Crystal  Symmetry  experimental value  Method  Remark  Fractional change in magnetic moment per fractional change in volume  Bulk modulus [GPa]
Ni4RhPt  P4/mmm  -  r2SCAN  -  0.89  224
VCrAlC  P63mc  VCrAlC (MAX 211, P63/mmc): bulk modulus = 219 GPa (anvil cell compression)  r2SCAN  -  2.76  159
TiAu3  Pmmn  -  r2SCAN  -  3.04  159
Pr2Co14Al3  R-3m  -  r2SCAN  4f moments left out  0.78  118
Ba2MnScTe5  Cmc21  -  r²SCAN+rVV10  -  0.22  31.5
Ti3Co4In  R-3m  -  r2SCAN  -  2.00  160
Y2MnPt3Ge4  P-4m2  -  r2SCAN  -  0.62  128
Nb6MnAl  Pm-3  -  r2SCAN  -  1.83  159
CoV2S4  C2/m  -  r2SCAN  -  0.81  79.6
CuMnCrSe4  Imma  -  r2SCAN  -  0.79  75.8
Ti4GeSe8  R-3m  -  r2SCAN  -  1.62  40.5
orthorhombic manganese monophosphide  Pnma  bulk modulus = 116 GPa (MnP-type orthorhombic, high-pressure diffraction)  r2SCAN  -  2.06  106
La6YAl2  C2/m  -  r2SCAN  -  1.78  31.7
Ta2FeCoIr2Zn2  P-4m2  -  r2SCAN  -  2.86  207
Ni5Cu  P4/mmm  -  r2SCAN  -  0.85  208
CrB-type LuGa  -  -  r2SCAN  -  -0.45  79.0
La2FeCuC  P4/mmm  -  r2SCAN  -  1.17  78.1
Fe2MnSn  I4mm  -  r2SCAN  -  0.73  112
NbVO4  C2/c  -  r²SCAN+U  -  0.24  162
Ta6CoSn2  P-62m  -  r2SCAN  -  4.64  187
Hf3WFe8  R3m  -  r2SCAN  -  1.16  169
ScMn2SiC  Cmcm  -  r2SCAN  -  1.99  155
MnFeRuGa  Cm  -  r2SCAN  -  0.96  161
HfFeSi  Pnma  -  r2SCAN  -  1.33  164
YFe2GaC  Cmcm  -  r2SCAN  -  1.25  126
Fe2CoNi8  C2/m  -  r2SCAN  -  0.56  211
ZnNiP2O7  P-1  -  r²SCAN+U  -  0.07  104
V3Sb4  C2/m  -  r2SCAN  -  1.32  77.6
WCrFe  Imma  -  r2SCAN  -  3.97  229
VMn2Si6  C222  -  r2SCAN  -  4.53  184
Mn2CoSi  I4/mmm  -  r2SCAN  -  1.49  162
Y8Ag2In  C2/m  -  r2SCAN  -  0.70  52.3